Calculated properties

| crystal | symmetry | system | method | remark | result | experiment |
|---|---|---|---|---|---|---|
| AgPdCrF$_6$ | P$\bar{3}$1c | - | PBE+U | - | lattice constant a 5.661 Å; lattice constant c 8.997 Å | - |
| OsRuAs$_4$ | P2/m | +1.5% uniaxial strain along [001] | DFT-PBE | - | lattice constant a 5.453 Å; lattice constant b 3.028 Å; lattice constant c 6.340 Å; density 9.374 g/cm³; mean distance to the nearest neighbour 2.489 Å; shortest distance from As to its first shell of neighbours 2.488 Å | - |
| alpha-quartz SiO2 | P3221 | +1.2% biaxial strain in the (0001) plane | DFT-PBE | - | lattice constant a 5.090 Å; lattice constant c 5.504 Å; density 2.424 g/cm³; mean distance to the nearest neighbour 1.626 Å; shortest distance from Si to its first shell of neighbours 1.626 Å; longest distance from Si to its first shell of neighbours 1.628 Å | unstrained SiO2 (quartz, P3121): a = 4.903, c = 5.393 Å; unstrained SiO2 (β-quartz (low-temperature form, trigonal), P3121): density = 2.65 g/cm³ (293 K) |
| GaAlO$_3$ | R32 | - | DFT-PBEsol | - | lattice constant a 4.896 Å; lattice constant c 13.23 Å; density 5.246 g/cm³; mean distance to the nearest neighbour 1.898 Å; shortest distance from Al to its first shell of neighbours 1.875 Å; longest distance from Al to its first shell of neighbours 1.983 Å | - |
| palladium ditelluride | Pa$\bar{3}$ | at 1 GPa | DFT-PBEsol | - | lattice constant a 6.574 Å; density 8.454 g/cm³; mean distance to the nearest neighbour 2.715 Å; shortest distance from Te to its first shell of neighbours 2.715 Å; longest distance from Te to its first shell of neighbours 2.971 Å; change in volume -1.051 % | PdTe2 (Cd(OH)2 (C6) type, P-3m1) at ambient pressure: density = 8.3 g/cm³ (single crystal, X-ray density) |
| KNaNiF4 | Fmm2 | -1% biaxial strain in the (001) plane | DFT (r2SCAN) | - | lattice constant a 5.517 Å; lattice constant b 5.521 Å; lattice constant c 12.48 Å; density 3.438 g/cm³; mean distance to the nearest neighbour 2.106 Å; shortest distance from K to its first shell of neighbours 2.449 Å | - |
| half-Heusler ZrPdSn | - | +1.5% biaxial strain in the (111) plane | DFT-PBE | - | lattice constant a 6.432 Å; density 7.901 g/cm³; mean distance to the nearest neighbour 2.751 Å; shortest distance from Sn to its first shell of neighbours 2.758 Å; longest distance from Sn to its first shell of neighbours 2.794 Å; strain normal to the (111) plane -1.101 % | unstrained ZrPdSn (AgAsMg type, F-43m): a = 6.321 Å (powder), density = 8.32 g/cm³ (powder, X-ray density) |
| In$_2$Ga$_2$P$_3$As | Pmm2 | - | DFT-PBEsol | - | lattice constant a 4.020 Å; lattice constant b 8.068 Å; lattice constant c 5.741 Å; density 4.789 g/cm³; mean distance to the nearest neighbour 2.428 Å; shortest distance from Ga to its first shell of neighbours 2.373 Å | - |
| ε-bismuth oxide | - | +1% biaxial strain in the (100) plane | DFT-PBEsol | doubtful | lattice constant a 4.879 Å | Bi2O3 (Pccn): a = 4.955, b = 12.73, c = 5.585 Å (293 K, diffraction, on the paper's own axes) |
| KMnOF$_3$ | Pbam | - | PBE+U | - | lattice constant a 7.873 Å; lattice constant b 11.51 Å; lattice constant c 3.975 Å | - |
| Pt2CoNi2Al5 | C2/m | +1.6% uniaxial strain along [010] | DFT-PBEsol | - | lattice constant a 12.53 Å; lattice constant b 4.174 Å; lattice constant c 5.107 Å; density 9.094 g/cm³; mean distance to the nearest neighbour 2.479 Å; shortest distance from Al to its first shell of neighbours 2.441 Å | - |
| Ti$_3$ScN | Pm$\bar{3}$m | at 1.5 GPa | DFT-PBEsol | - | lattice constant a 4.187 Å; density 4.582 g/cm³; mean distance to the nearest neighbour 2.267 Å | - |
| tetragonal SrZrO3 | I4/mcm | -2.4% biaxial strain in the (001) plane | DFT-PBEsol | - | lattice constant a 5.606 Å; lattice constant c 8.445 Å; density 5.677 g/cm³; mean distance to the nearest neighbour 2.166 Å; shortest distance from Sr to its first shell of neighbours 2.557 Å; longest distance from Sr to its first shell of neighbours 2.803 Å | unstrained SrZrO3 (tetragonal perovskite, I4/mcm): density = 5.3 g/cm³ (1173 K, theoretical density); unstrained SrZrO3 (tetragonal, I4/mcm): a = 5.85, c = 8.295 Å (high-temperature form, above 900 C) |
| Mg$_3$Se$_2$Te | P3m1 | -1.5% biaxial strain in the (0001) plane | DFT-PBEsol | - | lattice constant a 4.266 Å; lattice constant c 21.28 Å; density 3.550 g/cm³; mean distance to the nearest neighbour 2.596 Å; shortest distance from Mg to its first shell of neighbours 2.569 Å; longest distance from Mg to its first shell of neighbours 2.784 Å | - |
| TaNbN2 | Amm2 | +1% uniaxial strain along [100] | DFT (r2SCAN) | - | lattice constant a 5.668 Å; lattice constant b 2.956 Å; lattice constant c 15.36 Å; density 11.69 g/cm³; mean distance to the nearest neighbour 2.206 Å; shortest distance from N to its first shell of neighbours 2.195 Å | - |
| manganese orthostannate | Imma | - | PBE+U | - | lattice constant a 6.306 Å; lattice constant b 6.410 Å; lattice constant c 9.082 Å | - |
| sigma-nickel pyrophosphate | - | -1% biaxial strain in the (001) plane | DFT-PBEsol | not the ground state | lattice constant a 4.405 Å; lattice constant b 9.723 Å; lattice constant c 5.234 Å; density 4.349 g/cm³; mean distance to the nearest neighbour 1.618 Å; shortest distance from O to its first shell of neighbours 1.533 Å | Ni2P2O7 (P21/c): a = 4.475, c = 5.212 Å (diffraction, on the paper's own axes); unstrained Ni2P2O7 (β, C2/m): density = 4.1698 g/cm³ (single crystal, 853 K, X-ray density, high-temperature Weissenberg X-ray) |
| Fe$_3$Co | Cmmm | - | DFT (LDA) | - | lattice constant a 2.742 Å; lattice constant b 3.899 Å; lattice constant c 7.797 Å; density 9.022 g/cm³; mean distance to the nearest neighbour 2.381 Å; shortest distance from Co to its first shell of neighbours 2.380 Å | - |
| Ti8CN3 | P2/m | at 6 GPa | DFT (r2SCAN) | - | lattice constant a 4.921 Å; lattice constant b 3.030 Å; lattice constant c 9.814 Å; density 4.960 g/cm³; mean distance to the nearest neighbour 2.058 Å; shortest distance from Ti to its first shell of neighbours 2.053 Å | - |
| WMo$_3$Te$_8$ | Pmm2 | - | rev-vdW-DF2 | - | lattice constant a 3.535 Å; lattice constant b 14.07 Å; lattice constant c 6.124 Å; density 8.136 g/cm³; mean distance to the nearest neighbour 2.732 Å | - |
| BaCaFe$_2$O$_6$ | P4/mmm | spins ferromagnetic | DFT-PBEsol | - | lattice constant a 3.828 Å; lattice constant c 7.589 Å; density 5.750 g/cm³; mean distance to the nearest neighbour 2.044 Å | - |
| Sr$_5$Cr$_5$O$_{14}$ | P$\bar{3}$m1 | - | PBE+U | - | lattice constant a 5.659 Å; lattice constant c 11.75 Å | - |
| InCu7O4 | C2/m | +2.25% biaxial strain in the (001) plane | DFT (r2SCAN) | - | lattice constant a 6.527 Å; lattice constant b 6.133 Å; lattice constant c 8.715 Å; density 6.021 g/cm³; mean distance to the nearest neighbour 1.893 Å; shortest distance from O to its first shell of neighbours 1.827 Å | - |
| K$_2$Li$_3$GaO$_4$ | P2$_1$/c | +1.6% biaxial strain in the (001) plane | DFT-PBE | - | lattice constant a 5.682 Å; lattice constant b 9.051 Å; lattice constant c 10.99 Å; density 2.954 g/cm³; mean distance to the nearest neighbour 2.078 Å; shortest distance from K to its first shell of neighbours 2.731 Å | - |
| VWN2 | Pmm2 | - | DFT (r2SCAN) | - | lattice constant a 2.760 Å; lattice constant b 2.817 Å; lattice constant c 4.854 Å; density 11.56 g/cm³; mean distance to the nearest neighbour 2.119 Å; shortest distance from V to its first shell of neighbours 2.115 Å | - |
| GeSSe | P3m1 | - | rev-vdW-DF2 | - | lattice constant a 3.528 Å; lattice constant c 5.946 Å; density 4.758 g/cm³; mean distance to the nearest neighbour 2.494 Å | GeSSe (β): density = 3.6 g/cm³ (after shock compression) |
| Mo$_4$S$_5$Se$_3$ | Cm | -3.6% biaxial strain in the (100) plane | PBE+D3(BJ) | - | lattice constant a 25.55 Å; lattice constant b 3.081 Å; lattice constant c 5.333 Å; density 6.319 g/cm³; mean distance to the nearest neighbour 2.409 Å; shortest distance from S to its first shell of neighbours 2.374 Å | - |
| Ti$_5$Nb$_5$Ge$_6$ | Amm2 | - | DFT-PBEsol | - | lattice constant a 5.262 Å; lattice constant b 13.12 Å; lattice constant c 7.612 Å; density 7.205 g/cm³; mean distance to the nearest neighbour 2.580 Å; shortest distance from Ge to its first shell of neighbours 2.552 Å | - |
| WMo$_6$ | Fmmm | - | DFT-PBEsol | - | lattice constant a 3.132 Å; lattice constant b 4.433 Å; lattice constant c 31.06 Å; density 11.70 g/cm³; mean distance to the nearest neighbour 2.712 Å | - |
| Ta2W2MoN5 | C2 | at 2 GPa | DFT-PBEsol | - | lattice constant a 6.393 Å; lattice constant b 4.980 Å; lattice constant c 6.423 Å; density 14.54 g/cm³; mean distance to the nearest neighbour 2.173 Å; shortest distance from N to its first shell of neighbours 2.168 Å | - |
| Ga2NP | P3m1 | +2% biaxial strain in the (0001) plane | DFT-PBE | - | lattice constant a 3.625 Å; lattice constant c 5.855 Å; density 4.597 g/cm³; mean distance to the nearest neighbour 2.105 Å; shortest distance from Ga to its first shell of neighbours 1.980 Å; longest distance from Ga to its first shell of neighbours 2.384 Å | - |
| Tl$_2$Cu$_2$SnS$_4$ | Ibam | +1.2% biaxial strain in the (100) plane | DFT-PBEsol | - | lattice constant a 5.142 Å; lattice constant b 11.45 Å; lattice constant c 13.52 Å; density 6.532 g/cm³; mean distance to the nearest neighbour 2.500 Å; shortest distance from S to its first shell of neighbours 2.279 Å | Tl2Cu2SnS4 (Ibam): a = 5.379, b = 11.268, c = 13.413 Å (175 K, diffraction, on the paper's own axes) |